Computed values

According to PBE0@PBE, a film, in (100) orientation, of Na<sub>2</sub>CsBO<sub>3</sub> (about 9 Å thick) has a calculated E<sub>g</sub> (direct) of 4.164 eV.
At the PBE+D3(BJ) level, a vanadium substitutional on hafnium in ZrHfS<sub>3</sub>Te (space group P3m1) (1 in 4) (remark: doubtful) shows an electronic DOS in a window of about ±0.4 eV centered on the Fermi energy of 0.402 states/eV per atom.
At the MACE-MPA-0 (machine-learned potential) level, the (110) surface of L10 CoNi (space group P4/mmm) (3.4 Å film) shows a surface formation energy of 2.33 J m⁻².
At the r²SCAN+rVV10 level, the (11-20) face of ZrWN<sub>2</sub> (zirconium tungsten nitride) (space group P-6m2) (3.6 Å film) (remark: doubtful: it includes the strain energy of another functional's geometry) shows a surface formation energy of 1.61 J m⁻².
At the HSE06@PBE level, MgZn3O4 (space group Pm-3m) shows a calculated widest gap in the density of states around E<sub>F</sub> of 3.030 eV and a calculated energy gap between occupied and unoccupied states of 3.030 eV. When Mg0.25Zn0.75O (alloy, wurtzite, P63mc) is measured, the band gap is 3.8 eV (film, 300 K, optical absorption).
According to DFT-PBEsol, P substituting for S (next to 1 Sn and 2 Zr) in a sheet of ZrSn2S6 (16.7% P) has a calculated energy gap between occupied and unoccupied states of 0.000 eV.
According to rev-vdW-DF2, an atomically thin sheet of BP (space group P6<sub>3</sub>/mmc) (3 layers) has a cleavage energy of 0.38 J m⁻².
According to DFT (LDA), HfSSe (space group P21/m) (remark: doubtful: it includes the strain energy of another functional's geometry) has a ΔE<sub>f</sub> of -1.51 eV/atom.